| Compound | Space group | System | Functional | Remark | Computed E_g [eV] | measured |
|---|---|---|---|---|---|---|
| LaNbO4 | I41/a | -3% uniaxial strain along [001] | evGW0@PBEsol | - | 6.4 | unstrained LaNbO4 (monoclinic fergusonite, C2/c): band gap = 4.35 eV (powder, UV-vis diffuse reflectance) |
| ordered CdSe0.8Te0.2 | R3m | - | HISS | - | 1.2 | CdSe0.8Te0.2 (alloy, P63mc): band gap = 1.56 eV (film, optical absorption) |
| ordered Ge0.375Si0.625 | P-4m2 | under biaxial strain of +3.6% in the (110) plane, other dimensions fixed | HSE12s | - | 0.8 | - |
| YRuGa | P-62m | on the lattice of ScRuGa | HSE06 | - | 0.0 | - |
| In2Al5As4P3 | R3m | +0.5% (0001) biaxial strain | PBEsol | - | 0.9 | - |
| MgYIr2Ga2 | P-3m1 | -2% (0001) biaxial strain | HSE06 | - | 0.0 | - |
| BiNO2F6 | Cmmm | at 3 GPa | HSE06+D3 | - | 5.2 | - |
| Ga2TeSe2 | Cm | - | r2SCAN | - | 0.5 | - |
| AlB4N4P | R3m | [11-20], [1-100] shear strain component = +1.2% | HSE06 | doubtful | 0.4 | - |
| stannite-type Cu2HgGeS4 | - | - | PBE0 | - | 1.8 | Cu2HgGeS4 (high-temperature orthorhombic, Pmn21): band gap = 1.6 eV |
| PdNiSi2 | Pmm2 | - | HSE06 | - | 0.0 | - |
| dolomite-type BaB2SnO6 | - | -1% (0001) biaxial strain | HISS+SOC | - | 6.8 | - |
| WPtAg | P4/nmm | - | HSE06 | - | 0.0 | - |
| AuGaO2 | R-3m | external pressure of 5 GPa | r2SCAN-L | doubtful: the gap is so narrow that the bands may be crossed or inverted | 0.1 | - |
| AuCrS2 | R-3m | +1% (10-10) biaxial strain | WC | - | 0.7 | - |
| fluorite-type lanthanum dihydride | Fm-3m | +3% (110) biaxial strain | HISS | - | 0.0 | unstrained LaH2 (Fm-3m): band gap = 0 eV (a metal, no gap) |
| Ca3In2As4 | C2/m | - | PBEsol | - | 0.3 | - |
| CsSnSe3 | P-1 | - | WC | - | 1.1 | - |
| CdMn2TiO6 | R3 | keeping the CdMn2SnO6 lattice | N12-SX | - | 2.3 | - |
| Ga5Al2P3Sb4 | R3m | - | HSE12s+SOC | - | 0.0 | - |
| CaMg2Sb2 | P-3m1 | +1% (0001) biaxial strain | HSE06@PBE | - | 1.2 | - |
| Li4CuAsBrCl | Imm2 | - | GW (G0W0 from r2SCAN) | - | 2.1 | - |
| Ni3Cu | R-3m | - | HSE06 | - | 0.0 | - |
| ScBiSb2Se2Te4 | Pm | +1% (010) biaxial strain | rMS-RPBEl | - | 0.6 | - |